Calculated properties

| Formula | Symmetry | System | Functional | Remark | Result | observed |
|---|---|---|---|---|---|---|
| InO3Sc | #146 | on the lattice of InAlO3 | DFT-PBEsol | - | mean NN distance 1.992 Å; avg. NN distance at the Sc site (6 neighbors) 2.046 Å | - |
| RuIn2 | Fddd | - | rev-vdW-DF2 | doubtful: it includes the strain energy of another functional's geometry | formation energy per atom 0.08 eV atom⁻¹ | - |
| manganese tetraboride | #71 | spins alternating (001) planes | DFT-PBEsol | - | density 4.531 g/cm³; mean NN distance 1.773 Å | MnB4 (monoclinic): density 4.45 g/cm³ (theoretical density) |
| Pb2HfTiO6 | I4/m | - | DFT-PBE | - | a 5.710 Å; lattice parameter c 8.159 Å; density 9.199 g/cm³; mean NN distance 2.137 Å | - |
| AgAsFN | #160 | on the lattice of NaAsNF | PBE+D3(BJ) | - | minimum optical phonon frequency ω_min at the Γ point (imaginary modes negative) 51.11 cm⁻¹; average high-frequency dielectric constant 10.55; zero-frequency electronic refractive index (directional average) 3.248 | - |
| hafnium disulfide | - | ultrathin sheet | PET-OMat-S (machine-learned potential) | - | formation energy per atom -1.59 eV atom⁻¹ | - |
| AlMn2Nb | #225 | - | DFT (LDA) | - | computed energy gap 0.00 eV | - |
| CoCrS2Br2 | - | sheet, +0.5% biaxial strain in its plane | DFT-PBE | - | total magnetic moment per atom 0.50 μB per atom | - |
| GaSSeTl | - | ultrathin sheet | DFT-PBE | doubtful | electron affinity χ 4.85 eV | - |
| TlAlF4 | P4/mmm | +3% uniaxial strain along [001] | DFT-PBEsol | - | a 3.631 Å; lattice parameter c 6.509 Å; density 5.948 g/cm³; mean NN distance 1.997 Å; shortest bond length from Al to its first coordination sphere 1.800 Å; longest Al–X distance (X = first-shell neighbor) 1.815 Å | unstrained TlAlF4 (H0_8, P4/mmm): a = 3.62, c = 6.38 Å; unstrained TlAlF4 (tetragonal, P4/mmm): density 6.09 g/cm³ |
| H3MgTi | #63 | on the lattice of MgZrH3 | DFT-PBEsol | - | computed energy gap 0.00 eV | - |
| ordered VS0.5Se0.5Te | #8 | - | rVV10 | - | density of electronic states g(E) within roughly 0.4 eV on either side of the Fermi level 0.571 states/eV per atom; spin polarization near E_F -15.63 %; maximum site-projected spin moment 0.817 Bohr magnetons | - |
| CdNiO2 | #166 | +2.4% biaxial strain in the (0001) plane, other dimensions held | LDA (VWN)+U | - | total magnetic moment per atom 0.00 μB per atom | - |
| AuIn2 | Fm-3m | +1% biaxial strain in the (001) plane | DFT-PBE | - | atomic volume 25.2 Å^3/atom | unstrained AuIn2 (Fm-3m): volume 22.91 Å³/atom (diffraction) |
| magnesium silicon nitride | #187 | - | MACE-MPA-0 (machine-learned potential) | - | atomic volume 10.4 Å^3/atom | - |
| Cu2InAlS4 | P-3m1 | - | MACE-MPA-0 (machine-learned potential) | - | atomic volume 21.0 Å^3/atom | - |
| N6Nb5Ta | #174 | - | DFT (LDA) | - | density of electronic states g(E) within roughly 0.4 eV on either side of the Fermi level 0.145 states/eV per atom | - |
| ordered Sn0.5Ge0.5S1.5Se0.5 | #1 | - | SevenNet-l3i5 (machine-learned potential) | - | G_VRH 8.67 GPa; VRH Young's modulus 21.35 GPa; polycrystalline Poisson's ratio ν (Hill average) 0.231; longitudinal sound velocity v_l (polycrystalline) 2.679 km/s; transverse sound velocity v_t of the polycrystalline aggregate 1.584 km/s; Debye temperature from elastic constants 169.4 K | - |
| Cl2CrP2W | #187 | at 1.5 GPa | rev-vdW-DF2 | - | atomic volume 15.9 Å^3/atom | - |
| 1T-tantalum disulfide | - | - | PBE+D3(BJ) | - | formation energy per atom -1.15 eV atom⁻¹ | TaS2 (hexagonal): formation enthalpy -354 kJ/mol (298 K) |
| Co3Fe4Pt | #123 | - | PET-OMat-S (machine-learned potential) | - | G_VRH 56.99 GPa; VRH Young's modulus 154.4 GPa; stiffness matrix element C11 270.5 GPa; stiffness matrix element C12 84.72 GPa; stiffness matrix element C13 168.7 GPa; stiffness matrix element C33 208.2 GPa | - |
| AuCuIn8 | #21 | -4.5% biaxial strain in the (001) plane, other dimensions held | DFT-PBE | - | computed energy gap 0.00 eV | - |
| SSe5Sn3 | - | ultrathin sheet | SCAN | doubtful | VBM depth below vacuum 6.41 eV | - |
| V2InO5 | Pmmn | - | PBE+U | - | atomic volume 12.9 Å^3/atom | - |